crystal; symmetry; system; experiment; method; remark; result
CoPd5; R32; -; -; PBEsol; -; mean atomic volume 14.1 Å³/atom
CrGa2S4; P-3m1; -; -; LDA; -; "density of states N(E) averaged over approximately EF ± 0.2 eV 0.562 states/eV per atom; spin polarization around the Fermi energy 47.60 %; highest spin moment of any atom 2.951 μ_B"
C6Al2Cl10N2S4; P-1; at 4.5 GPa; C6Al2Cl10N2S4 (P-1) at ambient pressure: volume 22.63 Å³/atom (293 K, diffraction); PET-MAD-S 1.6+D3(BJ) (machine-learned potential); -; mean atomic volume 17.8 Å³/atom
Mn2SeTe; P3m1; in the Cd2SeTe lattice; Mn2SeTe (alloy, P63mc): band gap 2.7 eV (film, UV-visible optical transmission); GW (G0W0 from r²SCAN); -; computed electronic band gap 1.25 eV
GaPt6Ta; P4/mmm; -; -; PBEsol; -; mean atomic volume 15.1 Å³/atom
SSe3Ti4; C2; -; -; optB88-vdW; doubtful: it includes the strain energy of another functional's geometry; heat of formation -1.28 eV/atom
Ga3MnSr; Pm-3m; -; -; r²SCAN; -; mean atomic volume 21.2 Å³/atom
AlGeO6Ta; P42nm; -; -; PET-OMat-S+D3(BJ) (machine-learned potential); -; mean atomic volume 10.1 Å³/atom
Pt4Rh3; Immm; under an applied pressure of 2 GPa; -; r²SCAN; -; density of states N(E) averaged over approximately EF ± 0.2 eV 1.708 states/eV per atom
AuCu4U; F-43m; -; -; PBEsol; not the ground state; mean atomic volume 14.4 Å³/atom
C2CrLa; Amm2; under an applied pressure of 8 GPa; -; PBEsol; -; "a 3.968 Å; unit-cell parameter b 4.595 Å; c 5.887 Å; density 6.651 g/cm^3; average distance from each atom to its closest neighbor 1.856 Å; shortest C–neighbor distance in the first coordination shell 1.437 Å"
Co2Si3W; P-4m2; -; -; PBEsol; -; bulk modulus K 216 GPa
TiHfN2; R-3m; at 2 GPa; -; LAK; -; "density of states N(E) averaged over approximately EF ± 0.2 eV 0.386 states/eV per atom; ⟨vF⟩ 6.503 10⁵ m/s"
disodium hexafluoroiridate; P-31m; under an applied pressure of 7.5 GPa; -; r²SCAN+rVV10; -; magnetic moment per atom 0.11 μB per atom
dialuminum triselenide; Pna21; under an applied pressure of 3 GPa; Al2Se3 (wurtzite, P63mc) at ambient pressure: band gap 3.1 eV (298 K); PBE0; -; computed lowest direct bandgap 2.539 eV
AsBiY2; P4/mmm; -; -; PBEsol; -; "C33 170.2 GPa; C44 28.15 GPa; polycrystalline Poisson's ratio ν (Hill average) 0.246; longitudinal sound speed in the polycrystalline material 4.224 km/s; transverse sound velocity vt of the polycrystalline aggregate 2.452 km/s; θD from elastic constants 269.6 K"
Au2InTi3; P4/mmm; under an applied pressure of 8 GPa; -; r²SCAN-L; doubtful; magnetic moment per atom 0.40 μB per atom
CoIrSi2V2; P-4m2; -; -; PBEsol; -; mean atomic volume 14.1 Å³/atom
sodium carbodiimide; C2/m; +2% equibiaxial strain in (001); -; r²SCAN; -; electron band mass 0.73 m_0
Cd4BeS5; R3m; -; -; HSE06; -; computed lowest direct bandgap 2.361 eV
Pt2S2Se4Zr; P-3m1; -; -; rev-vdW-DF2; -; mean atomic volume 21.7 Å³/atom
TlFeSe2; C2/m; -; volume 25.75 Å³/atom (diffraction); PBEsol; "not the ground state; doubtful"; mean atomic volume 22.9 Å³/atom
Cd5Hg3Se6Te2; R3m; uniaxial strain ∥ [1-100]: -1.5%; -; MACE-MPA-0 (machine-learned potential); -; mean atomic volume 32.1 Å³/atom
elemental selenium; C2221; uniaxial strain ∥ [100]: -0.5%; unstrained Se (P21/c): volume 28.47 Å³/atom (173 K, diffraction); r²SCAN+D3(BJ); doubtful: it relaxed to a cell whose proportions differ from the given one's by over 8%; mean atomic volume 28.8 Å³/atom
Co2Cu3Pt2; I4mm; -; -; r²SCAN; -; mean atomic volume 12.6 Å³/atom
HfZrTaTe6; P3m1; -; -; MN12-SX; -; computed electronic band gap 0.00 eV
CsCl-type RuTi; -; -; volume 14.47 Å³/atom (diffraction); PBEsol; -; mean atomic volume 14.1 Å³/atom
Ge5P8Zr; I-4; -; -; PET-MAD-S 1.6 (machine-learned potential); without LO-TO splitting; highest optical phonon frequency at Γ 370 cm-1
wurtzite aluminium arsenide; -; uniaxial strain ∥ [0001]: +2%; unstrained AlAs (F-43m): volume 22.67 Å³/atom (diffraction); rVV10; -; mean atomic volume 24.2 Å³/atom
CoPd7; Fm-3m; -; -; PBEsol; -; lowest zone-centre optic mode frequency (negative when imaginary) 78.72 cm-1
Al2InN6Sc3; Amm2; -; -; HSE06; -; mean atomic volume 10.6 Å³/atom
C16H4Br4N4; P-1; +1.2% equibiaxial strain in (100); -; rVV10; -; "ΔE vs. the undeformed cell 0.482 meV atom⁻¹; mean in-plane stress (negative in compression) 0.453 GPa"